rhombohedral Li<sub>2</sub>Ca<sub>2</sub>(CO<sub>3</sub>)<sub>3</sub> (R3) by PBEsol => V/N 11.2 Å³/atom
rhombohedral CsScO<sub>2</sub> (R-3m) by HSE06 => calculated direct band gap 4.08 eV
orthorhombic LuNiGe<sub>3</sub> (Cmmm) by r2SCAN => net spin moment 0.00 μ_B/atom
monoclinic AgCdI<sub>3</sub> (Cc) by HSE06 => calculated VBM–CBM gap 2.93 eV
CaP2O6 (P41212), no spin by r2SCAN => calculated density 2.54 g/cm³, cohesive energy per atom 5.57 eV/atom; vs measured: CaP2O6 (tetragonal): density = 2.82 g/cm³
rhombohedral ZnNi<sub>3</sub>O<sub>6</sub> (R3) by r²SCAN+U => calculated density 6.08 g/cm³, E<sub>hull</sub> (compound itself excluded from the hull) 68 meV per atom
HfRh (Pm-3m) by r2SCAN => average interband ε<sub>2</sub> from 800 to 2500 nm 14.1, volume-normalized absorption cross-section of a small spherical particle in water, averaged over λ = 700–1350 nm 5.7 μm² per μm³, volume-normalized absorption cross-section of a small spherical particle in water, averaged over λ = 400–700 nm 22.1 μm² per μm³
hexagonal GaO (P6<sub>3</sub>/mmc) by r²SCAN+rVV10 with independent particles and HSE06's gap, where absorption reaches 1 per μm (remark: by direct transitions alone, 0.21 eV above the indirect gap) => absorption onset (α = 1 μm⁻¹) 2.39 eV
orthorhombic I<sub>2</sub>O<sub>5</sub> (Pbcn) by r²SCAN+D4 (remark: without LO-TO splitting) => highest optical phonon frequency at Γ 861 1/cm; vs measured: I2O5 (P21/c): highest zone-centre phonon = 834 cm⁻¹ (Raman spectroscopy)
monoclinic LiBa<sub>2</sub>AlS<sub>4</sub> (P2<sub>1</sub>/m) by HSE06 => calculated VBM–CBM gap 3.18 eV
tetragonal Rb<sub>2</sub>UTiO<sub>6</sub> (P4mm) by r2SCAN => net spin moment 0.00 μ_B/atom
hexagonal Ti<sub>2</sub>CP (P6<sub>3</sub>/mmc) by r2SCAN => V/N 12.6 Å³/atom
cubic SrLaTl<sub>2</sub> (Fm-3m) by PBE => net spin moment 0.00 μ_B/atom
hexagonal Zr<sub>3</sub>AsSe<sub>3</sub> (P6<sub>3</sub>/m) by r2SCAN => V/N 25.9 Å³/atom
rhombohedral Tl<sub>2</sub>Pd<sub>5</sub>Se<sub>6</sub> (R-3m), element: Pd by r2SCAN => mean screening shift of the Pd 3d5/2 core level 0.50 eV
tetragonal PbWO<sub>4</sub> (I4<sub>1</sub>/amd) by HSE06 => calculated VBM–CBM gap 4.78 eV; vs measured: PbWO4 (I41/a): optical gap = 4.3 eV (exciton peak from polarized reflectivity)
tetragonal Y<sub>2</sub>Os (I4/mmm) by PBEsol => ρ(300 K) 10.6 μΩ cm
triclinic LiMoF<sub>6</sub> (P-1) by r²SCAN+U => heat of formation -2.82 eV/atom
reidite (ZrSiO4) (I41/a) by r2SCAN => heat of formation -3.35 eV/atom; vs measured: ZrSiO4 (zircon, I41/amd): formation enthalpy = -2033.4 kJ/mol (298 K)
Pb2SnF6 (Cmcm) by r²SCAN+rVV10 => heat of formation -2.51 eV/atom
trigonal SiPCl (P3m1) by HSE06 => calculated VBM–CBM gap 3.08 eV
rhombohedral Bi<sub>2</sub>PoTe<sub>2</sub> (R-3m) by rev-vdW-DF2 => calculated density 8.23 g/cm³, E<sub>hull</sub> (compound itself excluded from the hull) 22 meV per atom, electronic density of states at the Fermi level N(E<sub>F</sub>) 0.00 per eV per atom
CaTh2CN2 (P-3m1) by r2SCAN => heat of formation -1.20 eV/atom
rhombohedral BaHgO<sub>2</sub> (R-3m) by r²SCANh => heat of formation -1.77 eV/atom
orthorhombic In<sub>2</sub>(BF<sub>4</sub>)F (Pnnm) by HSE06 => calculated VBM–CBM gap 3.96 eV
orthorhombic TlInBr<sub>2</sub> (Pmma) by HSE06 => calculated VBM–CBM gap 1.81 eV
SrPtSe2 (P4/mbm) by r2SCAN => heat of formation -1.30 eV/atom
monoclinic NbMoSeS<sub>2</sub> (P2<sub>1</sub>/m), compare: mixture by RPBE against the same mixture => RPBE reaction energy for formation from the competing phases 79 meV per atom
orthorhombic Y<sub>2</sub>Ru (Pnma) by r²SCAN, from the Fermi surface => mean free-carrier plasma frequency ω<sub>pl</sub> 1.61 eV
Hf3Nb4Pt (P4mm) by r2SCAN (remark: the magnetic order is undecided) => net spin moment 0.00 μ_B/atom
CaLa2SnO6 (R-3) by r2SCAN => calculated density 6.11 g/cm³, E<sub>hull</sub> (compound itself excluded from the hull) 32 meV per atom, cohesive energy per atom 6.11 eV/atom
Ba2CaI3Cl3 (P31m) by HSE06 => calculated VBM–CBM gap 4.82 eV